We ran HSE06 on La4ScGa3O12 in P-1 and found that its bulk modulus is 174 GPa. We ran GGA-PBEsol on W2NiPt in Pmmm and found that its bulk modulus is 304 GPa. When NbW4V5 in P4/mmm is calculated with r²SCAN, the bulk modulus is 236 GPa. When Mg3PbH2 in Cmcm is calculated with r²SCAN, the bulk modulus is 49 GPa. When KTaO3 in R-3 is calculated with HSE06, the bulk modulus is 81 GPa. Experimentally, KTaO3 (cubic perovskite, Pm-3m) has a bulk modulus of 235 GPa (adiabatic). When TlSiP in R3m is calculated with PET-OMat-S (machine-learned potential), the bulk modulus is 55 GPa. When S in I4/mmm is calculated with rVV10, the bulk modulus is 28 GPa. Experiment gives S (orthorhombic, Fddd) a bulk modulus of 7.7 GPa. We ran HSE06 on Ti2MoNi in P4/mmm and found that its bulk modulus is 172 GPa. We ran PET-OMat-S (machine-learned potential) on rock-salt cesium hydride in Fm-3m and found that its bulk modulus is 9 GPa. Experiment gives CsH (Fm-3m) a bulk modulus of 8.1 GPa (Equation of state fit to V(P) over 0-0.8 GPa). We ran MACE-MPA-0 (machine-learned potential) on WMoO6 in Cmmm and found that its bulk modulus is 155 GPa. When Zr6N6TeS2 in P-31m is calculated with PET-MAD-S 1.6 (machine-learned potential), the bulk modulus is 146 GPa. We ran HSE06 on ScNbNi4Al2 in P-6m2 and found that its bulk modulus is 154 GPa. When silicon diselenide (SiSe2) in P-3m1 is calculated with rev-vdW-DF2, the bulk modulus is 40 GPa. We ran GGA-PBEsol on In7As4Sb3 in R3 and found that its bulk modulus is 49 GPa. When C8H6N2O2Te4 in P-1 is calculated with rVV10, the bulk modulus is 14 GPa. We ran GGA-PBEsol on Y4Ru4Ga in C2/m and found that its bulk modulus is 98 GPa. When La2AsBi in P4/mmm is calculated with GGA-PBEsol, the bulk modulus is 61 GPa. When Rb3CoH6 in Fm-3m is calculated with MACE-MPA-0 (machine-learned potential), the bulk modulus is 25 GPa. We ran r²SCAN on antimony trisulfide (Sb2S3) in P21/m and found that its bulk modulus is 19 GPa. Experimentally, Sb2S3 (Pnma) has a bulk modulus of 27.2 GPa (300 K, synchrotron powder XRD). When Zr3TaSn2 in P-3m1 is calculated with r²SCAN, the bulk modulus is 126 GPa. When W2Ta3Ni in P4/mmm is calculated with HSE06, the bulk modulus is 243 GPa. We ran r²SCAN on rock-salt HfC in Fm-3m and found that its bulk modulus is 253 GPa. In the lab, it shows a bulk modulus of 242 GPa (B1 NaCl, 298 K). When CuAu-I ordered InGaAs2 is calculated with r²SCAN, the bulk modulus is 65 GPa. When NbRu2Pt in P4/mmm is calculated with PET-OMat-S (machine-learned potential), the bulk modulus is 257 GPa.